Calculated properties

Compound, Space group, Case, expt., Theory, Remark, Atomic volume [Å^3/atom]
Sn3GeRuP4, P1, -, -, r²SCAN, -, 21.1
SrRhSn, No. 129, -, -, PBEsol, -, 25.0
CrCo2In, No. 225, -, -, SevenNet-l3i5 (machine-learned potential), -, 13.3
ZrSnS2Te2, No. 156, -0.75% axial strain in the [11-20] direction, -, LDA, -, 25.6
Cu3Au-type PtNi3, -, -, -, rev-vdW-DF2, -, 12.0
Sr2PdCuN, No. 123, -, -, PET-MAD-S 1.6 (machine-learned potential), -, 20.7
CrCo2Ga, I4/mmm, -, CrCo2Ga (Fm-3m): volume = 12.23 Å³/atom (diffraction), PBEsol, -, 11.2
Ta2O5 (tantalum(V) oxide), No. 65, under 1.5 GPa pressure, Ta2O5 (Pmmm) at ambient pressure: volume = 12.73 Å³/atom (diffraction), PBEsol, -, 13.7
YNbO4, P2/c, -, YNbO4 (C2/c): volume = 12.22 Å³/atom (diffraction), r2SCAN+D3(BJ), -, 12.1
Ba2LaRuO6, No. 2, under 4 GPa pressure, Ba2LaRuO6 (P-1) at ambient pressure: volume = 15.59 Å³/atom (diffraction), PBEsol, not the ground state, 14.9
Pb3CdSSe3, No. 44, under biaxial strain of +1% in the (001) plane, -, r2SCAN+rVV10, -, 27.3
PbSn3Te3Se, Amm2, -, -, PBEsol, -, 30.4